Simulation summary

trigonal CdSiN₂ (P3m1, No. 156), pressurized to 10 GPa by DFT (PBE) → a-axis length 3.070 Å, c 5.708 Å, density 6.006 g cm⁻³, nearest-neighbor distance averaged over all atoms 1.816 Å, average nearest-neighbor distance at the 4-coordinate Cd site 2.164 Å
hexagonal gallium nitride (P6₃/mmc, No. 194), pressurized to 1.5 GPa by rVV10 → a-axis length 3.221 Å, c 6.749 Å, density 4.587 g cm⁻³, nearest-neighbor distance averaged over all atoms 1.859 Å, minimum pair distance r_min around Ga sites 1.859 Å; vs expt.: GaN (hexagonal, P63mc) at ambient pressure: density = 6.1 g/cm³ (293 K)
KTi2CP (P4mm), -2.25% biaxial strain in the (110) plane by DFT (PBEsol) → a-axis length 4.002 Å, c 6.464 Å, density 2.854 g cm⁻³, nearest-neighbor distance averaged over all atoms 2.286 Å, shortest center-to-vertex distance in the C coordination polyhedron 2.068 Å, longest C–X distance (X = first-shell neighbor) 2.068 Å
Mn2SSe (P-6m2), at 10 GPa by DFT (PBEsol) → a-axis length 3.249 Å, c 5.740 Å, density 6.991 g cm⁻³, nearest-neighbor distance averaged over all atoms 2.324 Å, shortest center-to-vertex distance in the Mn coordination polyhedron 2.284 Å, longest Mn–X distance (X = first-shell neighbor) 2.605 Å
monoclinic Eu₂Zn₂As₃ (C2/m, No. 12) by PBE+U → a-axis length 16.17 Å, lattice parameter b 4.300 Å, c 11.98 Å, cell angle beta (conventional cell) 126.5 deg; vs expt.: a = 16.032, b = 4.255, c = 11.871 Å (on the paper's own axes)
K6IrCrF12 (R-3m) by DFT (PBE) → a-axis length 6.321 Å, c 31.07 Å, density 3.275 g cm⁻³, nearest-neighbor distance averaged over all atoms 2.267 Å, shortest center-to-vertex distance in the Cr coordination polyhedron 1.930 Å, longest Cr–X distance (X = first-shell neighbor) 1.930 Å
trigonal ordered Si₀.₅Ge₀.₅ (P3m1, No. 156) by DFT (PBEsol) → a-axis length 3.923 Å, c 12.86 Å, density 3.905 g cm⁻³, nearest-neighbor distance averaged over all atoms 2.386 Å, shortest center-to-vertex distance in the Ge coordination polyhedron 2.402 Å, longest Ge–X distance (X = first-shell neighbor) 2.469 Å
hexagonal IrCu (P6̄m2, No. 187) by DFT (PBEsol) → a-axis length 2.655 Å, c 4.275 Å, density 16.28 g cm⁻³, nearest-neighbor distance averaged over all atoms 2.630 Å, shortest center-to-vertex distance in the Cu coordination polyhedron 2.630 Å, longest Cu–X distance (X = first-shell neighbor) 2.655 Å
monoclinic GeSi₂ (Cm, No. 8), under uniaxial strain of +1% in the [100] direction by DFT (PBEsol) → a-axis length 14.63 Å, lattice parameter b 3.885 Å, c 9.264 Å, density 3.382 g cm⁻³, nearest-neighbor distance averaged over all atoms 2.371 Å, shortest center-to-vertex distance in the Ge coordination polyhedron 2.396 Å
orthorhombic Fe₄Co₃Ni (Pmm2, No. 25), +2% (010) biaxial strain by DFT (PBEsol) → a-axis length 2.525 Å, lattice parameter b 8.109 Å, c 4.335 Å, density 8.586 g cm⁻³, nearest-neighbor distance averaged over all atoms 2.454 Å, shortest center-to-vertex distance in the Ni coordination polyhedron 2.439 Å
monoclinic PbBi (C2/m, No. 12) by DFT (PBE) → a-axis length 15.91 Å, lattice parameter b 4.754 Å, c 7.425 Å, density 9.878 g cm⁻³, nearest-neighbor distance averaged over all atoms 3.196 Å, cell angle beta (conventional cell) 94.63 deg
monoclinic ordered Sn₀.₅Si₁.₅GeC (Cm, No. 8), -1% (001) biaxial strain by DFT (r2SCAN) → a-axis length 11.52 Å, lattice parameter b 3.584 Å, c 6.368 Å, density 4.756 g cm⁻³, nearest-neighbor distance averaged over all atoms 2.051 Å, shortest center-to-vertex distance in the Si coordination polyhedron 1.884 Å
cubic KGd₃F₁₀ (Fm3̄m, No. 225) by PBE+U → a-axis length 11.90 Å
orthorhombic TaOS (Pmn2₁, No. 31), pressurized to 3 GPa by DFT (PBEsol) → a-axis length 3.088 Å, lattice parameter b 5.624 Å, c 5.142 Å, density 8.518 g cm⁻³, nearest-neighbor distance averaged over all atoms 2.107 Å, shortest center-to-vertex distance in the S coordination polyhedron 2.353 Å
orthorhombic TiTaNb₂Co₄ (Amm2, No. 38), under uniaxial strain of +0.8% in the [001] direction by DFT (PBEsol) → a-axis length 4.130 Å, lattice parameter b 6.520 Å, c 7.951 Å, density 10.09 g cm⁻³, nearest-neighbor distance averaged over all atoms 2.518 Å, shortest center-to-vertex distance in the Ti coordination polyhedron 2.492 Å
trigonal Hf₂TiO₆ (P3̄m1, No. 164) by DFT (PBEsol) → a-axis length 3.516 Å, c 8.478 Å, density 9.164 g cm⁻³, nearest-neighbor distance averaged over all atoms 2.104 Å
tetragonal SrAl₂PbO₆ (P4/mmm, No. 123), pressurized to 1.5 GPa by DFT (r2SCAN) → a-axis length 3.777 Å, c 7.456 Å, density 6.944 g cm⁻³, nearest-neighbor distance averaged over all atoms 2.028 Å, shortest center-to-vertex distance in the Pb coordination polyhedron 2.599 Å, longest Pb–X distance (X = first-shell neighbor) 2.671 Å
orthorhombic CoAg₂Ni (Pmm2, No. 25), pressurized to 12 GPa by DFT (PBEsol) → a-axis length 2.593 Å, lattice parameter b 4.258 Å, c 4.637 Å, density 10.81 g cm⁻³, nearest-neighbor distance averaged over all atoms 2.563 Å
TiNbMn4 (P-3m1) by DFT (PBE) → a-axis length 4.778 Å, c 7.849 Å
α-Ga2O3 (R-3c), -2.4% uniaxial strain along [11-20] by DFT (PBEsol) → a-axis length 5.014 Å, c 13.53 Å, density 6.452 g cm⁻³, nearest-neighbor distance averaged over all atoms 1.915 Å, shortest center-to-vertex distance in the O coordination polyhedron 1.909 Å, longest O–X distance (X = first-shell neighbor) 2.106 Å; vs expt.: unstrained Ga2O3 (α (corundum type), R-3c): a = 4.979, c = 13.429 Å (297 K, X-ray diffraction); unstrained Ga2O3 (α, corundum, R-3c): density = 6.4666 g/cm³
WMoB4 (P-3m1) by DFT (PBEsol) → a-axis length 3.002 Å, c 27.84 Å, density 9.878 g cm⁻³, nearest-neighbor distance averaged over all atoms 1.932 Å, shortest center-to-vertex distance in the B coordination polyhedron 1.733 Å, longest B–X distance (X = first-shell neighbor) 1.851 Å
tetragonal Pb₂CoZnS₄ (P4/mmm, No. 123), pressurized to 3 GPa by DFT (PBEsol) → a-axis length 4.370 Å, c 9.503 Å, density 6.102 g cm⁻³, nearest-neighbor distance averaged over all atoms 2.338 Å, shortest center-to-vertex distance in the Zn coordination polyhedron 2.110 Å, longest Zn–X distance (X = first-shell neighbor) 2.110 Å
Cs2SeBr6 (Fm-3m) by DFT (PBEsol) → a-axis length 10.68 Å, density 4.499 g cm⁻³, nearest-neighbor distance averaged over all atoms 2.843 Å, shortest center-to-vertex distance in the Br coordination polyhedron 2.577 Å, longest Br–X distance (X = first-shell neighbor) 2.577 Å
trigonal Ga₂NP (P3m1, No. 156), -3% (0001) biaxial strain by DFT (PBE) → a-axis length 3.446 Å, c 5.983 Å, density 4.979 g cm⁻³, nearest-neighbor distance averaged over all atoms 2.068 Å, shortest center-to-vertex distance in the Ga coordination polyhedron 1.974 Å, longest Ga–X distance (X = first-shell neighbor) 2.379 Å
rhombohedral GdGa₂AlO₆ (R3, No. 146), under uniaxial strain of -0.75% in the [0001] direction by DFT (PBEsol) → a-axis length 5.150 Å, c 13.45 Å, density 6.769 g cm⁻³, nearest-neighbor distance averaged over all atoms 1.945 Å, shortest center-to-vertex distance in the Gd coordination polyhedron 2.199 Å, longest Gd–X distance (X = first-shell neighbor) 2.479 Å
Ag2InGaTe4 (I-4) by DFT (PBEsol) → a-axis length 6.346 Å, c 12.47 Å, density 6.022 g cm⁻³, nearest-neighbor distance averaged over all atoms 2.687 Å
cubic manganese disulfide (Fd3̄m, No. 227), FM by DFT (PBEsol) → a-axis length 9.343 Å, density 3.878 g cm⁻³, nearest-neighbor distance averaged over all atoms 2.301 Å; vs expt.: MnS2 (hauerite, Pa-3): density = 3.46 g/cm³ (specific gravity)
orthorhombic BaPbZr₂O₆ (Amm2, No. 38), +4.5% (001) biaxial strain by DFT (PBEsol) → a-axis length 8.701 Å, lattice parameter b 6.153 Å, c 5.759 Å, density 6.710 g cm⁻³, nearest-neighbor distance averaged over all atoms 2.193 Å, shortest center-to-vertex distance in the Zr coordination polyhedron 2.068 Å
rhombohedral ordered InP₀.₅Sb₀.₅ (R3̄m, No. 166) by DFT (PBE) → a-axis length 4.003 Å, c 21.67 Å, density 6.335 g cm⁻³, nearest-neighbor distance averaged over all atoms 2.855 Å
SnGe3S2Se2 (Pm), +1.6% biaxial strain in the (001) plane by rVV10 → a-axis length 4.534 Å, lattice parameter b 3.983 Å, c 11.11 Å, density 4.623 g cm⁻³, nearest-neighbor distance averaged over all atoms 2.539 Å, shortest center-to-vertex distance in the Sn coordination polyhedron 2.701 Å
tetragonal RuCoNi₂Si₈ (P4mm, No. 99) by DFT (PBE) → a-axis length 3.835 Å, c 11.12 Å, density 5.096 g cm⁻³, nearest-neighbor distance averaged over all atoms 2.339 Å
SnC3 (P-4m2) by DFT (PBE) → a-axis length 2.985 Å, c 4.671 Å, density 6.173 g cm⁻³, nearest-neighbor distance averaged over all atoms 1.811 Å